We ran hybrid DFT (HSE06) on rhombohedral Ga7P5Sb2 (space group R3m, No. 160) and found that its computed bandgap energy is 0.5 eV.
We ran hybrid DFT (HSE06) on monoclinic In4PN3 (space group Cm, No. 8) and found that its computed bandgap energy is 0.0 eV.
We ran hybrid DFT (HSE06) on tetragonal GeSi2 (space group I41/amd, No. 141) and found that its computed bandgap energy is 1.1 eV.
When monoclinic lithium orthotantalate (space group C2/m, No. 12) is calculated with DD-PBE0, the computed bandgap energy is 4.8 eV. In experiments on Li3TaO4 (alloy, Fm-3m), the band gap is 4.65 eV.
When Ga2Se3 (space group Imm2) (on the lattice of Ga2S3) is calculated with hybrid DFT (HSE06), the computed bandgap energy is 1.9 eV. Experimentally, unstrained Ga2Se3 (β, Cc) has a band gap of 1.98 eV (300 K, electrical).
We ran M06-SX on monoclinic K4HClBr2 (space group P2/m, No. 10) (+1.5% biaxial strain parallel to (001)) and found that its computed bandgap energy is 4.9 eV.
We ran HSE06+D3 on rhombohedral HfZr3Br8 (space group R3m, No. 160) and found that its computed bandgap energy is 1.2 eV.
When tetragonal Mg3CdS4 (space group P-4m2, No. 115) is calculated with hybrid DFT (HSE06), the computed bandgap energy is 3.6 eV.
When delafossite silver aluminum oxide (space group R-3m, No. 166) (+1.5% [0001]/[11-20] shear strain) is calculated with PBEsol+D3, the computed bandgap energy is 1.5 eV. Measurements on unstrained AgAlO2 (3-layer polytype, R-3m) find a band gap of 3.2 eV (powder, diffuse reflectance).
When monoclinic HfPt (space group P21/m, No. 11) is calculated with HSE12s, the computed bandgap energy is 0.0 eV.
When rhombohedral RbMgN3O6 (space group R3, No. 146) is calculated with hybrid DFT (HSE06), the computed bandgap energy is 4.7 eV.
When ScCu4ZnAl2 (space group P4/mmm) (on the lattice of TiCu4ZnAl2) is calculated with SG4, the computed bandgap energy is 0.0 eV.
We ran RS-DDH+SOC on rhombohedral RaGa2H6 (space group R3m, No. 160) and found that its computed bandgap energy is 4.2 eV.
When rhombohedral Hg2Mg3S3Te2 (space group R3m, No. 160) is calculated with r2SCAN+D3(BJ)-ATM, the computed bandgap energy is 0.0 eV.
We ran DFT (LDA) on In4Al2P3Sb3 (space group P3m1) (-0.8% uniaxial strain along [11-20]) and found that its computed bandgap energy is 0.0 eV.
When MgNb2Ti (space group P4/mmm) is calculated with hybrid DFT (HSE06), the computed bandgap energy is 0.0 eV.
We ran HISS+SOC on cubic CaMgZnAl (space group F-43m, No. 216) (under 1.5 GPa pressure) and found that its computed bandgap energy is 0.0 eV.
When HgCl (space group I4/mmm) is calculated with PBEsol+D3, the computed bandgap energy is 2.6 eV. In the lab, it shows a band gap of 3.5 eV.
When tetragonal MgGa2GeN4 (space group I-42m, No. 121) (-1.5% [001] uniaxial strain, lateral dimensions fixed) is calculated with hybrid DFT (HSE06), the computed bandgap energy is 3.5 eV.
When monoclinic HfZrS2Te2 (space group Cm, No. 8) (+2% (100) biaxial strain, out-of-plane dimension fixed) is calculated with HISS, the computed bandgap energy is 0.9 eV.
We ran GW (G0W0 from r2SCAN) on hexagonal KBeSb (space group P-6m2, No. 187) and found that its computed bandgap energy is 1.6 eV.
We ran hybrid DFT (HSE06) on trigonal cesium hexafluorohafnate (space group P-3m1, No. 164) (lattice parameters set to Fr2HfF6 values) and found that its computed bandgap energy is 9.3 eV.
We ran hybrid DFT (HSE06) on monoclinic VW2CN2 (space group C2, No. 5) (under 10 GPa pressure) and found that its computed bandgap energy is 0.0 eV.
We ran hybrid DFT (HSE06) on hexagonal MgZr2C (space group P63/mmc, No. 194) and found that its computed bandgap energy is 0.0 eV.